formula, space group, case, observed, theory, remark, result
disodium tungstate (Na2WO4), No. 227, -, "volume 13.59 Å³/atom (298 K, diffraction)", DFT-r2SCAN, -, cell volume per atom 13.4 A^3/atom
ZrAgIn, No. 216, -, -, DFT-r2SCAN, -, formation energy from the elements -0.15 eV/atom
Cd2ZnSe2S, No. 36, -, -, DFT-r2SCAN, -, formation energy from the elements -0.81 eV/atom
Rb2K4Zn2O5, No. 136, -, -, r2SCAN+rVV10, -, D_calc 3.42 g/cm³; energy relative to the most stable decomposition products 1 meV/atom; cohesive energy 3.22 eV/atom
molybdenum iron boride (Mo2FeB2), No. 127, -, density 8.441 g/cm³, DFT-r2SCAN, -, D_calc 8.50 g/cm³; energy relative to the most stable decomposition products -34 meV/atom; cohesive energy 6.10 eV/atom; density of states at the Fermi level 0.38 per eV per atom
Ca4CdS5, R3m, -, -, G0W0 from r2SCAN, -, minimum direct gap from r²SCAN-based G₀W₀ 3.50 eV; difference between the direct and fundamental band gaps (G0W0 from r2SCAN) 0.00 eV
Cd4Se3S, Pmn21, (210) surface, -, r2SCAN+rVV10, -, E_surf 0.45 J m⁻²
Ti6PtZn, No. 200, -, -, DFT-r2SCAN, -, D_calc 7.11 g/cm³; energy relative to the most stable decomposition products 14 meV/atom; cohesive energy 4.81 eV/atom; density of states at the Fermi level 1.04 per eV per atom
Zr9S2(2 1 1) surface, No. 141, -, -, DFT-r2SCAN, -, E_surf 1.67 J m⁻²
RbGe3As3, No. 62, -, -, AMSET (on r2SCAN's bands), -, electron mobility in the cell 107.0 cm²/(V s); hole drift mobility in the PV cell 29.4 cm²/(V s)
LaPt2GaSi, No. 129, -, -, DFT-r2SCAN, -, incompressibility 142 GPa
CaCd2As2(10-11) surface, No. 164, -, -, r2SCAN+rVV10, -, ionisation energy 4.13 eV
BGGS (BaGa2GeS6), No. 1, ISPIN = 1, -, DFT-HSE06, -, cell volume per atom 23.9 A^3/atom
antiperovskite Y3AlC, -, -, -, DFT-r2SCAN, -, cell volume per atom 23.3 A^3/atom
indium(III) sulfide (In2S3), No. 9, (1 0 0) slab, -, DFT-r2SCAN, perhaps lowered by a distortion, E_surf 0.43 J m⁻²
TaNb2O6, No. 136, -, -, PBEsol+DMFT at 600 K, -, "spectral weight on magnetic ions normalised to the total at the poorer edge of the DMFT energy gap, assigned 0 if there is no gap or a broad band sets it 0.00 %"
Ag2GaAlO4, No. 164, -, -, DFT-HSE06, -, calculated band gap 2.42 eV
Pd3Pb2S2, No. 166, -, -, DFT-r2SCAN, -, formation energy from the elements -0.48 eV/atom
AgAsSe, Pbcn, (100) surface, -, DFT-r2SCAN, -, E_surf 0.20 J m⁻²
CrReOF5·4H2O, P21, -, -, r2SCAN+U+rVV10, -, D_calc 4.03 g/cm³; energy relative to the most stable decomposition products 66 meV/atom
CoCu8, I4/mmm, -, -, DFT-r2SCAN, -, shear modulus G 61 GPa; Young's modulus E 163 GPa
PtAgBi2(0001) surface, No. 164, -, -, r2SCAN+rVV10, -, workfunction 4.00 eV
Fe9O10, No. 2, -, -, r2SCAN+U+rVV10, -, formation energy from the elements -1.50 eV/atom
inverse trirutile Cr2WO6, No. 136, -, -, r2SCAN+U+rVV10, -, magnetic moment per atom 0.00 μB per atom
Ba4Nb2O9, No. 176, -, -, DFT-r2SCAN, -, incompressibility 81 GPa
Er2CoAl3, No. 194, -, -, "r2SCAN+DMFT at 600 K with a fixed double counting, paramagnetic", 4f levels left out, energy gap from paramagnetic DMFT 0.0 eV; mass enhancement m*/m from DFT+DMFT 1.18
Sr2(CN2)F2, No. 164, -, -, r2SCAN+rVV10, -, cell volume per atom 16.6 A^3/atom
Sc2MoO6, No. 136, -, -, DFT-r2SCAN, -, calculated band gap 2.13 eV
Fe7Ti5O18, No. 1, element: Fe, -, PBEsol+U+V (U and V by linear response), -, largest atomic magnetic moment from PBEsol+U+V 3.90 μB
lithium carbodiimide (Li2CN2), No. 139, (1 0 1) slab, -, DFT-r2SCAN, -, E_surf 0.37 J m⁻²
InGeSe3, No. 148, -, -, r2SCAN+rVV10, -, incompressibility 33 GPa
Sr10O(PO4)6, No. 143, -, -, DFT-r2SCAN, -, D_calc 4.06 g/cm³; energy relative to the most stable decomposition products 14 meV/atom; cohesive energy 5.80 eV/atom